Computed values

When VTiCN [R3m] (on the lattice of VHfCN) is calculated with optB88-vdW, the DOS within ~0.2 eV of E_F is 0.538 states/eV per atom and the average v_F is 3.534 10⁵ m/s.
When VCu3 [Fm-3m] is calculated with r2SCAN, the DOS within ~0.2 eV of E_F is 0.534 states/eV per atom, the average v_F is 2.936 10⁵ m/s, the G_H is 58.92 GPa, the polycrystalline Young's modulus (Hill) is 159.4 GPa, the C11 is 200.6 GPa and the C12 is 170.3 GPa.
When CsMnOSe [P4/nmm] (in the TlMnOSe lattice) is calculated with PBEsol+U+SOC, the DOS within ~0.2 eV of E_F is 0.718 states/eV per atom, the maximum site-projected spin moment is 4.275 μ_B and the largest single-atom μ_orb (magnitude) is 0.048 μ_B.
We ran HSE06 on IrPd3 [Pm-3m] (in the IrRh3 lattice) (remark: doubtful) and found that its DOS within ~0.2 eV of E_F is 0.668 states/eV per atom and its average v_F is 5.857 10⁵ m/s.
We ran rev-vdW-DF2 on 1T-TiSe2 [P-3m1] (+1.5% uniaxial strain along [11-20]) and found that its DOS within ~0.2 eV of E_F is 0.333 states/eV per atom, its average v_F is 3.624 10⁵ m/s, its E_strain is 1.340 meV per atom and its axial stress under uniaxial loading (tensile positive) is 1.504 GPa.
We ran MS-B86bl on Nb5Te4 [I4/m] (ε_[001] = +2%, uniaxial) and found that its DOS within ~0.2 eV of E_F is 0.621 states/eV per atom.
We ran HSE06 on TiRuIr2 [P4/mmm] and found that its DOS within ~0.2 eV of E_F is 0.681 states/eV per atom and its average v_F is 6.182 10⁵ m/s.
When MoTiS2Te2 [P-6m2] is calculated with rSCAN, the DOS within ~0.2 eV of E_F is 0.508 states/eV per atom.
We ran optB86b-vdW on La2Pd4P3 [I-4m2] and found that its DOS within ~0.2 eV of E_F is 0.216 states/eV per atom.
We ran SCAN+rVV10 on B2 nickel oxide (remark: not the ground state) and found that its DOS within ~0.2 eV of E_F is 1.005 states/eV per atom, its average v_F is 2.099 10⁵ m/s, its near-E_F spin polarization is -100 % and its maximum site-projected spin moment is 1.489 μ_B. Measurements on NiO (rhombohedrally distorted rocksalt, antiferromagnetic, Fm-3m) find an ordered moment of 1.9 μB (for Ni, 7.7 K, neutron powder diffraction).
When MgLa3O [Pm-3m] (ε_[001] = -1%, uniaxial) is calculated with PBEsol, the DOS within ~0.2 eV of E_F is 0.765 states/eV per atom, the E_strain is 0.757 meV per atom and the axial stress under uniaxial loading (tensile positive) is -0.924 GPa.
When Ge2Ga2Te5 [P-3m1] (+1% biaxial strain parallel to (0001)) is calculated with LDA, the DOS within ~0.2 eV of E_F is 0.347 states/eV per atom.
We ran SCAN+rVV10 on Pd4B [R-3m] and found that its DOS within ~0.2 eV of E_F is 0.540 states/eV per atom.
We ran r2SCAN on Mg2ZnTe3 [Immm] and found that its DOS within ~0.2 eV of E_F is 0.114 states/eV per atom.
When EuOI [P4/nmm] is calculated with r2SCAN+D3(BJ), the DOS within ~0.2 eV of E_F is 0.834 states/eV per atom, the near-E_F spin polarization is 87.87 % and the maximum site-projected spin moment is 5.996 μ_B.
We ran SG4 on Pt5PbP [P4/mmm] (+1.2% biaxial strain parallel to (110)) and found that its DOS within ~0.2 eV of E_F is 0.364 states/eV per atom, its E_strain is 5.502 meV per atom and its average in-plane normal stress (+ tensile, − compressive) is 4.492 GPa.
We ran PBEsol on Ti4N5 [I4/m] and found that its DOS within ~0.2 eV of E_F is 0.222 states/eV per atom.
We ran PBEsol on MnFe3Pd3Ni [Pmm2] (+0.8% biaxial strain parallel to (001)) (remark: doubtful: the average over energy may be far from the value at the Fermi level itself, and can even change the other way) and found that its DOS within ~0.2 eV of E_F is 0.697 states/eV per atom.
We ran BEEF-vdW on Eu4PdCuZn2 [P-6m2] (remark: doubtful) and found that its DOS within ~0.2 eV of E_F is 0.901 states/eV per atom.
When NiPd3InSn [P3m1] is calculated with SCAN, the DOS within ~0.2 eV of E_F is 0.468 states/eV per atom.
When HfNi4Li [F-43m] is calculated with TM, the DOS within ~0.2 eV of E_F is 0.831 states/eV per atom.
We ran PBEsol on Ta3Co [Cmcm] and found that its DOS within ~0.2 eV of E_F is 1.055 states/eV per atom, its G_H is 54.42 GPa, its polycrystalline Young's modulus (Hill) is 150.3 GPa, its isotropic Poisson ratio (VRH) is 0.381, its longitudinal sound velocity v_l (polycrystalline) is 4.229 km/s and its polycrystalline shear wave velocity is 1.853 km/s.
When C15 HoAl2 (ε_[001] = +3.6%, uniaxial) is calculated with LDA (remark: not the ground state), the DOS within ~0.2 eV of E_F is 5.462 states/eV per atom, the near-E_F spin polarization is -88.85 % and the maximum site-projected spin moment is 3.551 μ_B. In the lab, unstrained HoAl2 (Fd-3m) shows an ordered moment of 8.6 μB (for Ho, polarized neutron diffraction).
We ran optB88-vdW on Ca2In [I4/mmm] (remark: doubtful) and found that its DOS within ~0.2 eV of E_F is 0.708 states/eV per atom.